DFT (r2SCAN) gives CeGe2Ti [#14] a mean atomic volume of 20.5 Å³ per atom.

SCAN predicts that BaAl2O4 [P6322] has a mean atomic volume of 14.8 Å³ per atom. As measured, it has a volume of 14.82 Å³/atom (diffraction).

PBEsol+DMFT at 600 K with a fixed double counting gives Fe10Nb3Sn5Ti2 [#44] a minimum of the magnetic-ion character at the VBM and at the CBM (DMFT, 0 if gapless or if the gap is set by a wide band) of 0.00 %.

r²SCAN+rVV10 predicts that N2PbPm3TlYb3 [#166] has a density of 10.03 g/cm³ and a density of states at the Fermi level of 1.008 per eV per atom.

DFT (r2SCAN) gives Li2O2 [Immm] a theoretical Eg of 2.50 eV. Experiment gives Li2O2 (P63/mmc) an optical gap of 3.0 eV (powder, 295 K, UV/Vis diffuse reflectance).

r²SCAN+rVV10 predicts that SSn [#198] has a mean atomic volume of 26.6 Å³ per atom. When SSn (Pnma) is measured, the volume is 24.31 Å³/atom (diffraction).

r²SCAN+U+rVV10 predicts that CuCoO3 [P-1] has a density of 6.10 g/cm³ and an energy relative to competing phases of 111 meV/atom.

r²SCAN+U gives F4NiPd [#31] a density of 5.36 g/cm³ and an energy relative to competing phases of 13 meV/atom.

DFT (r2SCAN) predicts that Ba2Ni2O5 [#141] has a net magnetic moment μ of 0.00 Bohr magnetons per atom.

DFT (r2SCAN) predicts that FeScAlVN4 [Pc] has a density of 4.69 g/cm³, an energy relative to competing phases of 122 meV/atom, an atomization energy per atom of 5.72 eV atom⁻¹ and a density of states at the Fermi level of 0.22 per eV per atom.

DFT (r2SCAN) predicts that AlGeN3Zn [#4] has a theoretical Eg of 2.81 eV.

r²SCAN+rVV10 predicts that ScHfC2N5 [Cmcm] has a net magnetic moment μ of 0.00 Bohr magnetons per atom.